ThSi2-type yttrium disilicide by GAM => near-Fermi-level density of states (DOS, window half-width ≈ 0.2 eV) 0.415 states/eV per atom
auric chloride (P2_1/c), biaxially strained by +3% in the (001) plane by MACE-MPA-0+D3(BJ) (machine-learned potential) => atomic volume 27.5 Å^3/atom [experimental value: unstrained AuCl3 (P21/c): volume = 26.81 Å³/atom (diffraction)]
LaIrCoO6 (P312), at 2 GPa by GGA-PBEsol => calculated band gap 0.00 eV
demicheleite-(Br) (BiSBr) (Pnma), +3.6% biaxial strain in the (010) plane by rev-vdW-DF2 => electron band mass 0.38 m_0
Ba2CuP2 (Cmc2_1) by MS-B86bl => near-Fermi-level density of states (DOS, window half-width ≈ 0.2 eV) 0.583 states/eV per atom
KLaTa2O6 (Fm-3m) by MACE-MPA-0 (machine-learned potential) => E_form -2.91 eV atom⁻¹
silver aluminium diselenide (Ama2) by MACE-MPA-0 (machine-learned potential) => atomic volume 25.7 Å^3/atom [experimental value: AgAlSe2 (I-42d): volume = 23.83 Å³/atom (diffraction)]
SrTa4O11 (P6_322), at 16 GPa by HSE => calculated band gap 5.37 eV
Ba3Ti2O7 (Imm2), -2% biaxial strain in the (010) plane by rigid-ion Morse (force field) => atomic volume 14.0 Å^3/atom
BaLaTi2O6 (P4/mmm) by LDA => near-Fermi-level density of states (DOS, window half-width ≈ 0.2 eV) 0.265 states/eV per atom
C6H13ClN2 (Cmc2_1), at 1 GPa by rVV10 (remark: doubtful: two programs disagree under rVV10) => electron band mass 1.17 m_0
Ca3Ga3Si2SbO14 (P321) by SevenNet-l3i5 (machine-learned potential) => atomic volume 12.8 Å^3/atom
Ta6Ni7 (R-3m) by r²SCAN => B0 234 GPa
NaLiV2S4 (P-3m1) by r²SCAN => electron band mass 0.88 m_0
GeCu2O4 (C2/c), biaxially strained by -1.5% in the (110) plane by GGA-PBEsol (remark: doubtful: it relaxed to a cell whose proportions differ from the given one's by over 8%) => maximum spin magnetic moment on a single atom 0.555 Bohr magnetons, E_strain 2.614 meV/atom, average in-plane stress (σxx + σyy)/2 (tensile > 0) -2.244 GPa [experimental value: unstrained GeCu2O4 (I41/amd): ordered moment = 0.89 μB (for Cu, 2 K, neutron powder diffraction)]
TaVGe (Imma), ε_[100] = -0.8%, uniaxial by GGA-PBEsol => near-Fermi-level density of states (DOS, window half-width ≈ 0.2 eV) 0.716 states/eV per atom, E_strain 0.661 meV/atom, uniaxial stress (tension positive) -1.869 GPa